SevenNet-l3i5 (machine-learned potential) run on ZnGaPS [R3m], -1% biaxial strain in the (0001) plane finished: average volume per atom = 20.3 Å^3/atom
DFT (r2SCAN) run on ordered Ge0.5Sn2.5N4 [F-43m], +1.5% [001] uniaxial strain finished: average volume per atom = 12.7 Å^3/atom
PET-MAD-S 1.6 (machine-learned potential) run on A15 Ti3Ir, -1.6% [111] uniaxial strain finished: average volume per atom = 15.6 Å^3/atom; vs expt.: unstrained Ti3Ir (Pm-3n): volume = 15.71 Å³/atom (diffraction)
DFT (PBE) run on ScBSe3 [I-4m2], +3% biaxial strain in the (001) plane finished: average volume per atom = 21.6 Å^3/atom
Stillinger-Weber (force field) run on Cd2ZnSe3 [Imm2] finished: average volume per atom = 25.9 Å^3/atom
DFT (PBE) run on AuNi2 [I4/mmm], spin polarization neglected finished: average volume per atom = 13.3 Å^3/atom
DFT (PBE) run on TaMoCo6 [P4/mmm] finished: average volume per atom = 11.8 Å^3/atom
MACE-MPA-0 (machine-learned potential) run on CuAu-ordered Al0.5In0.5As [P-4m2], (001) biaxial strain, ε = -1.2% finished: average volume per atom = 26.1 Å^3/atom